Calculations on palladium monosilicide (PdSi) (Pmmn) with PBEsol yield an atomic volume of 14.0 Å3/atom. Measurements on PdSi (Pnma) find a volume of 14.51 Å³/atom (diffraction).
Calculations on rocksalt copper(II) oxide (at a pressure of 4 GPa) with r²SCAN yield an atomic volume of 9.0 Å3/atom. Experiment gives CuO (C2/c) at ambient pressure a volume of 10.13 Å³/atom (diffraction).